r2SCAN gives Ba2HfTaO6 (P4/mmm, no. 123) (-1.2% uniaxial strain along [001]) (remark: doubtful: the k-mesh, or the interpolation on it, may be too coarse) a mean density of states in a window of roughly ±0.2 eV centred on EF of 0.201 states/eV per atom. WC predicts that cubic SrRuO3 has a mean density of states in a window of roughly ±0.2 eV centred on EF of 0.439 states/eV per atom, a spin polarization around the Fermi energy of -1.23 % and a largest single-site spin moment (m_max) of 0.997 μB. Measurements on SrRuO3 (Pnma) find an ordered moment of 1.4 μB (for Ru, neutron powder diffraction). PBEsol gives ZrTiNi2Si4 (Pm, no. 6) (+4.5% biaxial strain in the (010) plane, other dimensions held) a mean density of states in a window of roughly ±0.2 eV centred on EF of 0.357 states/eV per atom. PBEsol predicts that Ag3Au3Bi2 (Pm) (at 1.5 GPa) has a mean density of states in a window of roughly ±0.2 eV centred on EF of 0.376 states/eV per atom. LDA predicts that WNbSe2Te2 (P3m1, no. 156) has a mean density of states in a window of roughly ±0.2 eV centred on EF of 0.591 states/eV per atom. optB88-vdW predicts that ThOs2Si2 (I4/mmm) (+3% uniaxial strain along [001], other dimensions held) has a mean density of states in a window of roughly ±0.2 eV centred on EF of 0.554 states/eV per atom. PBE predicts that Pd4Au3Ag (C2/m, no. 12) (+3% biaxial strain in the (100) plane) has a mean density of states in a window of roughly ±0.2 eV centred on EF of 0.606 states/eV per atom and a ⟨σ∥⟩ (tension positive) of 3.786 GPa. PBE gives TiNiSi2 (P4/mmm, no. 123) a mean density of states in a window of roughly ±0.2 eV centred on EF of 0.479 states/eV per atom and a mean Fermi velocity ⟨vF⟩ of 4.217 10⁵ m/s. WC gives Cr4GaAlC2 (P-6m2, no. 187) (+1% biaxial strain in the (0001) plane) a mean density of states in a window of roughly ±0.2 eV centred on EF of 0.880 states/eV per atom. PBE predicts that SnRuN2 (R3m) has a mean density of states in a window of roughly ±0.2 eV centred on EF of 0.410 states/eV per atom and a mean Fermi velocity ⟨vF⟩ of 2.599 10⁵ m/s. LDA predicts that Au4AgIn2Sn (Pmm2, no. 25) (-2.25% uniaxial strain along [100], other dimensions held) has a mean density of states in a window of roughly ±0.2 eV centred on EF of 0.319 states/eV per atom. r²SCAN+rVV10 gives TiNbSiGe (Pmm2, no. 25) (-1% biaxial strain in the (001) plane) a mean density of states in a window of roughly ±0.2 eV centred on EF of 0.473 states/eV per atom. WC predicts that CsCl-type YCu has a mean density of states in a window of roughly ±0.2 eV centred on EF of 0.583 states/eV per atom and a mean Fermi velocity ⟨vF⟩ of 5.839 10⁵ m/s. revTPSS gives TiMo (P4/mmm, no. 123) a mean density of states in a window of roughly ±0.2 eV centred on EF of 1.239 states/eV per atom, a mean Fermi velocity ⟨vF⟩ of 4.120 10⁵ m/s, a spin polarization around the Fermi energy of -5.69 % and a largest single-site spin moment (m_max) of 0.239 μB. LDA gives an ultrathin sheet of NbWS2Se2 (+0.75% biaxial strain in its plane) a mean density of states in a window of roughly ±0.2 eV centred on EF of 0.575 states/eV per atom. LDA (VWN) gives Pd (Fm-3m) a mean density of states in a window of roughly ±0.2 eV centred on EF of 2.123 states/eV per atom and a mean Fermi velocity ⟨vF⟩ of 2.966 10⁵ m/s. SCAN predicts that NiTeSe (P3m1, no. 156) has a mean density of states in a window of roughly ±0.2 eV centred on EF of 0.447 states/eV per atom and a mean Fermi velocity ⟨vF⟩ of 5.709 10⁵ m/s. LDA gives GaAlNAs (Pmm2, no. 25) a mean density of states in a window of roughly ±0.2 eV centred on EF of 0.147 states/eV per atom. r2SCAN predicts that ThAu (Cmcm, no. 63) (+1.5% biaxial strain in the (001) plane) has a mean density of states in a window of roughly ±0.2 eV centred on EF of 1.043 states/eV per atom, a mean Fermi velocity ⟨vF⟩ of 3.454 10⁵ m/s, a strain-induced change in total energy of 3.892 meV per atom and a ⟨σ∥⟩ (tension positive) of 1.543 GPa. LDA predicts that Re2Se3Te (P3m1, no. 156) has a mean density of states in a window of roughly ±0.2 eV centred on EF of 0.852 states/eV per atom and a largest single-site spin moment (m_max) of 0.000 μB. PBEsol predicts that LiMg2Pt (Fm-3m, no. 225) (+1% biaxial strain in the (001) plane) has a mean density of states in a window of roughly ±0.2 eV centred on EF of 0.366 states/eV per atom, a mean Fermi velocity ⟨vF⟩ of 8.111 10⁵ m/s, a strain-induced change in total energy of 0.654 meV per atom and a ⟨σ∥⟩ (tension positive) of 0.765 GPa. SCAN predicts that δ′-NbN has a mean density of states in a window of roughly ±0.2 eV centred on EF of 0.180 states/eV per atom. LDA predicts that Pt3Ag (Cmmm, no. 65) has a mean density of states in a window of roughly ±0.2 eV centred on EF of 0.883 states/eV per atom. RPBE gives CrNiBAs (Pm) (at 6 GPa) a mean density of states in a window of roughly ±0.2 eV centred on EF of 0.602 states/eV per atom.